Calculated properties

DFT (LDA) run on TaNb2B2 in P4/mbm finished: density of states within about 0.2 eV of the Fermi level = 0.275 states/eV per atom
DFT (PBE) run on Ba3CaSb2O in P4/mmm (remark: doubtful) finished: density of states within about 0.2 eV of the Fermi level = 0.161 states/eV per atom
DFT (PBEsol) run on cubic Li₂AuAs in Fm3̄m finished: density of states within about 0.2 eV of the Fermi level = 0.284 states/eV per atom, mean Fermi velocity = 9.545 10⁵ m/s
SCAN run on Hf4CN3 in Pm-3m finished: density of states within about 0.2 eV of the Fermi level = 0.256 states/eV per atom
DFT (r2SCAN) run on α-Sr₂VO₄ in I4/mmm, -0.75% equibiaxial strain in (110) finished: density of states within about 0.2 eV of the Fermi level = 0.286 states/eV per atom, spin polarisation near the Fermi level = 96.46 %, largest spin moment on one atom = 0.992 μB, energy relative to the unstrained cell = 1.512 meV/atom, mean in-plane stress, positive in tension = -2.207 GPa
DFT (r2SCAN) run on WCu in P4/mmm, -3% biaxial strain in the (001) plane finished: density of states within about 0.2 eV of the Fermi level = 0.615 states/eV per atom, mean Fermi velocity = 5.877 10⁵ m/s
optB88-vdW run on orthorhombic NbTiMoN₃ in Amm2, ε_biax = +1.6% in the (001) plane, all other strains zero finished: density of states within about 0.2 eV of the Fermi level = 0.116 states/eV per atom, energy relative to the unstrained cell = 12.83 meV/atom, mean in-plane stress, positive in tension = 12.07 GPa
DFT (PBE) run on hexagonal ScZn₅ in P6/mmm finished: density of states within about 0.2 eV of the Fermi level = 0.386 states/eV per atom
DFT (LDA) run on orthorhombic Ta₂NbVSi₄ in Pmmm finished: density of states within about 0.2 eV of the Fermi level = 0.526 states/eV per atom
vdW-DF-cx run on NaPb3 in Pm-3m finished: density of states within about 0.2 eV of the Fermi level = 0.514 states/eV per atom
PW91 run on orthorhombic CrWN₂ in Pmm2 finished: density of states within about 0.2 eV of the Fermi level = 0.621 states/eV per atom, mean Fermi velocity = 3.381 10⁵ m/s
rev-vdW-DF2 run on Mg2ZnPb2 in P2/c, on the lattice of Mg2ZnSn2 (remark: doubtful) finished: density of states within about 0.2 eV of the Fermi level = 0.433 states/eV per atom
revPBE run on HfTiSe₄, sheet (remark: doubtful) finished: density of states within about 0.2 eV of the Fermi level = 0.137 states/eV per atom
PW91 run on η-Hf3N2 in R-3m finished: density of states within about 0.2 eV of the Fermi level = 0.314 states/eV per atom
DFT (r2SCAN) run on tetragonal Ni₅Zn₄Ga in P4/m, uniaxial [001] strain of -2.4% finished: density of states within about 0.2 eV of the Fermi level = 0.425 states/eV per atom, energy relative to the unstrained cell = 2.256 meV/atom, uniaxial stress, positive in tension = -3.106 GPa
DFT (LDA) run on VS2, sheet (remark: doubtful) finished: density of states within about 0.2 eV of the Fermi level = 0.754 states/eV per atom, largest spin moment on one atom = 0.000 μB
optB88-vdW run on 2H-tantalum(IV) sulfide in P6₃/mmc, at a pressure of 3 GPa finished: density of states within about 0.2 eV of the Fermi level = 0.764 states/eV per atom
DFT (PBEsol) run on rhombohedral Sn₂Pd₃Ge in R3̄m finished: density of states within about 0.2 eV of the Fermi level = 0.401 states/eV per atom
MS2 run on CrB-type yttrium monosilicide, +2.4% equibiaxial strain in (100) finished: density of states within about 0.2 eV of the Fermi level = 0.533 states/eV per atom, mean Fermi velocity = 4.412 10⁵ m/s
LDA (VWN) run on α-SnO in P4/nmm, -0.75% biaxial strain in the (001) plane finished: density of states within about 0.2 eV of the Fermi level = 0.038 states/eV per atom
DFT (PBEsol) run on WMoN2 in Pmc21, -3% biaxial strain in the (100) plane finished: density of states within about 0.2 eV of the Fermi level = 0.354 states/eV per atom, energy relative to the unstrained cell = 45.67 meV/atom, mean in-plane stress, positive in tension = -25.45 GPa
DFT (PBE) run on tetragonal Sr₂TiNbO₆ in P4/mmm, +1.6% equibiaxial strain in (110) finished: density of states within about 0.2 eV of the Fermi level = 0.217 states/eV per atom
DFT (LDA) run on trigonal HfTe₂ (hafnium(IV) telluride) in P3̄m1 finished: density of states within about 0.2 eV of the Fermi level = 0.308 states/eV per atom, mean Fermi velocity = 5.176 10⁵ m/s
DFT (PBE) run on Ni in Fm-3m, -0.5% biaxial strain in the (111) plane finished: density of states within about 0.2 eV of the Fermi level = 1.573 states/eV per atom, mean Fermi velocity = 2.955 10⁵ m/s, spin polarisation near the Fermi level = -78.61 %, largest spin moment on one atom = 0.663 μB, energy relative to the unstrained cell = 0.610 meV/atom, mean in-plane stress, positive in tension = -2.103 GPa [measured: unstrained Ni (Fm-3m): ordered moment = 0.6 μB (for Ni, reduced to saturation at 0 K)]